Computed values

## F5 Mn1 Zn1 (space group C2/c)
DFT (r2SCAN) results
total magnetic moment per atom: 0.00 μB per atom

## Pb2FeNbO6 (space group P4/mmm), +1.6% biaxial strain in the (001) plane, other dimensions held
DFT (PBEsol) results
total magnetic moment per atom: 0.37 μB per atom

## Cr3Hf2ZrN6 (space group Amm2), at 8 GPa
rSCAN results
total magnetic moment per atom: 0.67 μB per atom

## Ca1 O2 Ru1 S1 (space group P4/mmm)
WC results
remark: doubtful
total magnetic moment per atom: 0.00 μB per atom

## Co2 Fe3 Rh1 (space group Pmma)
DFT (PBE) results
total magnetic moment per atom: 2.19 μB per atom

## Fe3 Li3 O8 Pd1 (space group R-3m), +1.6% biaxial strain in the (0001) plane
AM05+U results
total magnetic moment per atom: 1.00 μB per atom

## tetrairon mononitride (space group Pm-3m)
DFT-LDA results
total magnetic moment per atom: 1.34 μB per atom
measured: saturation moment per atom = 1.78 μB (0 K, absolute saturation)

## Co4 Ir1 (space group I4/mmm)
DFT (PBE) results
total magnetic moment per atom: 1.25 μB per atom

## NaFeO2 (space group C2/m), +2% biaxial strain in the (001) plane, other dimensions held
PBEsol+U results
total magnetic moment per atom: 0.00 μB per atom
measured: unstrained NaFeO2 (R-3m): saturation moment per atom = 1.25 μB (in a saturating field, pulsed-field magnetization to 25 T)

## V2MnFe (space group P4/mmm)
DFT-LDA results
total magnetic moment per atom: 0.07 μB per atom

## Rb3CrV2O8 (space group P-3m1)
DFT (r2SCAN) results
total magnetic moment per atom: 0.00 μB per atom

## Hf2Ti2VSi3 (space group Pm), -0.75% biaxial strain in the (010) plane
DFT (PBE) results
total magnetic moment per atom: 0.08 μB per atom